compound & space group & case & theory & remark & highest optical phonon frequency at Γ [1/cm] & lab value \\
\hline
Sc2Sn & P63/mmc & - & DFT (PBEsol) & without LO-TO splitting & 242 & - \\
Cd2Zn2S3Te & R3m & -2% biaxial strain in the (0001) plane & Stillinger-Weber (force field) & without LO-TO splitting & 447 & - \\
Cu3Ga3SiSe8 & P-4 & - & DFT (PBEsol) & without LO-TO splitting & 411 & - \\
InGaPAs & P3m1 & (10-10) biaxial strain, ε = -1.6% & PET-OMAD-S (machine-learned potential) & without LO-TO splitting & 359 & - \\
AlHf4N4 & I4/m & cell parameters taken from ScHf4N4 & DFT (PBEsol) & without LO-TO splitting & 514 & - \\
B2 VRu & Pm-3m & - & DFT (PBEsol) & without LO-TO splitting & 87 & - \\
FrNiH & Cmcm & cell parameters taken from FrPdH & DFT (PBEsol) & without LO-TO splitting & 1661 & - \\
Si6GeCSn4 & C2 & (001) biaxial strain, ε = -1.2% & DFT (r2SCAN) & without LO-TO splitting & 580 & - \\
BaSrAgBi & F-43m & - & PET-OMAD-S (machine-learned potential) & without LO-TO splitting & 97 & - \\
Zn2GeSiN4 & I-42m & - & DFT (PBEsol) & without LO-TO splitting & 782 & - \\
Bi2ScO4F & C2/m & - & SevenNet-l3i5 (machine-learned potential) & without LO-TO splitting & 519 & - \\
CaO & P42/mnm & - & DFT (r2SCAN) & without LO-TO splitting & 495 & CaO (Fm-3m): highest zone-centre phonon 295 cm⁻¹ (infrared dielectric response) \\
HgZn5Te6 & P3m1 & - & Stillinger-Weber (force field) & without LO-TO splitting & 276 & - \\
AgBSe2 & I-42d & - & DFT (PBEsol) & without LO-TO splitting & 579 & - \\
WRu2Ni & P4/mmm & - & HSE03 & without LO-TO splitting & 251 & - \\
Hf3Ru2Ir & P4/mmm & - & SevenNet-l3i5 (machine-learned potential) & without LO-TO splitting & 167 & - \\